Simulation summary

gurimite (Ba₃V₂O₈), under 8 GPa by B1WC -> computed Eg^dir 5.535 eV [experiment: Ba3V2O8 (R-3m) at ambient pressure: band gap 3.57 eV (powder, UV-vis diffuse reflectance)]
Sc5SbP4 [Immm] by optB86b-vdW (remark: doubtful: it includes the strain energy of another functional's geometry) -> ΔEf -1.41 eV atom⁻¹
Ba1 F1 Ni1 P1 [P4/nmm], under biaxial strain of +1.6% in the (001) plane, other dimensions fixed by r2SCAN+SOC -> electronic DOS in a window of about ±0.2 eV centered on the Fermi energy 0.374 states/eV per atom, energy difference ΔE with respect to the unstrained lattice 4.327 meV atom⁻¹, average in-plane stress (σxx + σyy)/2 (tensile > 0) 2.355 GPa
As4 Ga1 In3 [P3̄m1] by DFT-LDA (remark: doubtful) -> electronic DOS in a window of about ±0.2 eV centered on the Fermi energy 0.429 states/eV per atom